DFT results

| formula | space group | case | experiment | theory | remark | ω$_{max}$(Γ) [1/cm] |
|---|---|---|---|---|---|---|
| ZrAgAl | P-6m2 | +0.75% uniaxial strain along [0001] | - | MACE-MPA-0 (machine-learned potential) | without LO-TO splitting | 290 |
| Pb$_2$Si$_3$C$_4$Ge | I$\bar{4}$m2, #119 | - | - | r2SCAN | without LO-TO splitting | 671 |
| CdZn$_4$S$_2$Te$_3$ | R3m, #160 | -1.6% biaxial strain in the (10-10) plane | - | r2SCAN | without LO-TO splitting | 330 |
| Ag$_3$CuCl$_4$ | I$\bar{4}$2m, #121 | - | - | PBEsol | without LO-TO splitting | 242 |
| CaTlO6Cl | P312 | - | - | PBEsol | without LO-TO splitting | 649 |
| CaO2 | Cmcm | - | - | LDA+SOC | without LO-TO splitting | 920 |
| Sr$_2$MnPbTe$_4$ | P2/m, #10 | on the lattice of Sr2CaPbTe4 | - | r2SCAN | without LO-TO splitting | 135 |
| half-Heusler MgPtSn | - | - | - | PET-OMAD-S (machine-learned potential) | without LO-TO splitting | 240 |
| cubic TaC | - | -1.5% biaxial strain in the (110) plane, other dimensions held | - | r2SCAN | without LO-TO splitting | 591 |
| Mg$_4$NbO$_5$ | I4/m, #87 | - | - | r2SCAN | without LO-TO splitting | 573 |
| CoO | P4$_2$/mmc, #131 | - | CoO (distorted rocksalt, antiferromagnetic, Fm-3m): highest zone-centre phonon = 363.1 cm⁻¹ (single crystal, 8 K, infrared reflectivity) | r2SCAN | doubtful: it relaxed to a cell whose proportions differ from the given one's by over 8%; without LO-TO splitting | 738 |
| Bi1 Br3 Cl3 Li2 Rb1 | P1, triclinic | +1% biaxial strain in the (100) plane, other dimensions held | - | PBEsol | without LO-TO splitting | 277 |
| Cd$_2$Hg$_2$STe$_3$ | P3m1, #156 | - | - | r2SCAN | without LO-TO splitting | 261 |
| YPt$_2$In | Fm$\bar{3}$m, #225 | - | - | SevenNet-0 (machine-learned potential) | without LO-TO splitting | 140 |
| La$_2$CdSi | Pmmm, #47 | - | - | MACE-MPA-0 (machine-learned potential) | doubtful: it relaxed to a cell whose proportions differ from the given one's by over 8%; without LO-TO splitting | 187 |
| Ba$_2$SrCu$_3$O$_6$ | C2/m, #12 | - | - | PET-OMAD-S (machine-learned potential) | without LO-TO splitting | 454 |
| V$_3$Se$_2$ | I4/mmm, #139 | on the lattice of V3S2 | - | r²SCAN+rVV10 | without LO-TO splitting | 393 |
| Ga3Al2N2As3 | R3m | on the lattice of Ga3Al2N2P3 | - | SevenNet-l3i5 (machine-learned potential) | without LO-TO splitting | 629 |
| Zr$_4$C$_2$SSe | P$\bar{6}$m2, #187 | - | - | PBEsol | without LO-TO splitting | 576 |
| CuGeSbTe | R3m | +3.6% shear strain between [0001] and [11-20] | - | r2SCAN | without LO-TO splitting | 236 |
| zincblende InSb | F$\bar{4}$3m, #216 | +1.2% uniaxial strain along [001] | unstrained InSb (zincblende, F-43m): highest zone-centre phonon = 179.6 cm⁻¹ (300 K, polarized micro-Raman) | PBEsol | without LO-TO splitting | 173 |
| MoSi2-type Ti$_2$Pd | I4/mmm, #139 | -0.75% biaxial strain in the (110) plane | - | HSE06 | without LO-TO splitting | 330 |
| YGaAl$_3$N$_5$ | Imm2, #44 | +0.5% biaxial strain in the (100) plane | - | PBEsol | without LO-TO splitting | 766 |
| SrMgAuGa | R3m, #160 | - | - | PBEsol | without LO-TO splitting | 235 |
| CdAlGaSe$_3$Te | P1, #1 | - | - | r2SCAN | without LO-TO splitting | 356 |
| Sc$_4$AsSe$_3$ | Cmmm, #65 | +2% biaxial strain in the (001) plane | - | PET-OMat-S (machine-learned potential) | without LO-TO splitting | 248 |
| VRuAs | F$\bar{4}$3m, #216 | - | - | PBEsol | without LO-TO splitting | 263 |
| Sc$_5$Co$_4$Ni | P4/mmm, #123 | +1.6% uniaxial strain along [100] | - | SevenNet-l3i5 (machine-learned potential) | without LO-TO splitting | 293 |
| antifluorite Ca$_2$Sn | - | - | - | r2SCAN | without LO-TO splitting | 177 |
| CaPd$_2$P$_4$ | I4/mmm, #139 | on the lattice of BaPd2P4 | - | PBEsol | without LO-TO splitting | 506 |
| Ta$_3$Ir$_2$In$_3$ | P$\bar{6}$2m, #189 | - | - | PBEsol | without LO-TO splitting | 187 |
| Mn$_2$P | I4/mcm, #140 | +1.2% shear strain between [001] and [110] | - | PBEsol | without LO-TO splitting | 513 |